Computed values

According to WC, ordered Ge<sub>1.5</sub>Si<sub>1.5</sub>C in Pmm2, no. 25 has a N(E) within ~0.2 eV of E<sub>F</sub> of 0.048 states/eV per atom.
At the DFT-r2SCAN level, Hf<sub>2</sub>CN in I4<sub>1</sub>/amd, no. 141 shows a density of 13.29 g/cm^3 and an avg. NN distance r<sub>NN</sub> of 2.271 angstrom.
According to DFT-r2SCAN, ordered Hf<sub>0.5</sub>Ti<sub>0.5</sub>PdNiAl in Pmn2<sub>1</sub>, no. 31 (biaxial ε<sub>∥</sub> = -1%, (001) plane) has a cell volume per atom of 14.4 Å³ per atom.
According to DFT-PBEsol, YB<sub>12</sub> in Fm-3m, no. 225 has a cell volume per atom of 8.0 Å³ per atom. As measured, YB12 (Fm-3m) has a volume of 8.11 Å³/atom (diffraction).
According to DFT-PBEsol, ordered Pb<sub>2</sub>MgSe<sub>2.5</sub>Te<sub>0.5</sub> in P-3m1, no. 164 has a calculated E<sub>g</sub> of 0.25 eV.
At the DFT-r2SCAN level, LaB<sub>6</sub> in Pm-3m, no. 221 (fixed CaB<sub>6</sub> cell) shows an avg. NN distance r<sub>NN</sub> of 1.852 angstrom and a mean bond length between the La site and its 24 nearest neighbours of 3.040 angstrom.
According to DFT-HSE06, L12 Ni<sub>3</sub>Fe (biaxial ε<sub>∥</sub> = +4.5%, (111) plane) has a net spin moment of 1.53 Bohr magnetons per atom. In the lab, unstrained Ni3Fe (Pm-3m) shows a saturation moment per atom of 1.183 μB (magnetic induction).
According to MS1, Na<sub>2</sub>TlSbO<sub>4</sub> in I-42m, no. 121 has a cell volume per atom of 17.2 Å³ per atom.
At the rMS-RPBEl level, ScMnPd<sub>4</sub> in F-43m, no. 216 shows a cell volume per atom of 16.7 Å³ per atom.
At the DFT-r2SCAN level, ZnWO4 in P-1 shows a density of 7.859 g/cm^3, an avg. NN distance r<sub>NN</sub> of 1.878 angstrom, a lattice constant a of 4.680 angstrom, a lattice parameter b of 4.935 angstrom, a unit-cell edge length c of 5.731 angstrom and a mean bond length between the Zn site and its 4 nearest neighbours of 2.054 angstrom. As measured, ZnWO4 (sanmartinite (wolframite type), P2/c) has a density of 7.872 g/cm³ (298 K, X-ray density, X-ray diffraction).
According to DFT-HSE06, Ba2SnGeO6 in P4/mmm has a cell volume per atom of 13.0 Å³ per atom.
According to r²SCAN+D3(BJ), NbSeBr<sub>2</sub> in C2, no. 5 (remark: doubtful) has a harmonic mean of the directional hole effective masses of 5.355 mₑ.